compound & space group & system & functional & remark & result & lab value \\
\hline
tetragonal CuAsN2 & I-42d & - & LDA & doubtful: it includes the strain energy of another functional's geometry & formation energy per atom 0.25 eV/atom & - \\
trigonal SrCaAg2P2 & P-3m1 & - & TM & - & volume 21.4 Å³ per atom & - \\
MgZnSi2Sb3P & P1 & - & DD-r²SCANH & - & calculated band gap 1.28 eV & - \\
monoclinic Na2SiN2 & C2/m & - & HISS+SOC & - & calculated direct band gap 1.821 eV & - \\
tetragonal In2GaAl2P5 & I-4m2 & - & TPSSh & - & calculated band gap 2.15 eV & - \\
orthorhombic Ba2Hg3Ga & Pmm2 & - & BEEF-vdW & doubtful & electronic DOS in a window of about ±0.2 eV centered on the Fermi energy 0.570 states/eV per atom & - \\
monoclinic Rh4As4SO3 & Cm & - & TASK & - & electron effective mass m* 0.70 mₑ & - \\
tetragonal Cd2CuInS4 & I-42m & on the lattice of Mg2CuInS4 & vdW-DF & - & calculated direct band gap 0.464 eV & - \\
Y2ScInN4 & Cmmm & at 2 GPa & r2SCAN & - & longest center-to-vertex distance in the Y coordination polyhedron 2.372 Å; relative volume change -1.093 % & - \\
cubic VCr3 & Fm-3m & - & PBEsol & - & electronic DOS in a window of about ±0.2 eV centered on the Fermi energy 0.537 states/eV per atom; mean Fermi velocity ⟨v_F⟩ 5.212 10⁵ m/s; VRH shear modulus G 113.4 GPa; VRH Young's modulus 297.4 GPa; elastic constant C11 496.9 GPa; elastic constant C12 144.4 GPa & - \\
ZrGeO4 & I41/a & -1.5% biaxial strain in the (001) plane & HSE06 & without LO-TO splitting & maximum zone-center phonon frequency (no LO-TO splitting) 831 1/cm & unstrained ZrGeO4 (I41/a): highest zone-centre phonon = 802 cm⁻¹ (powder, Raman spectroscopy) \\
monoclinic CaSnAs2O8 & C2/m & - & PBEsol & - & formation energy per atom -1.76 eV/atom & - \\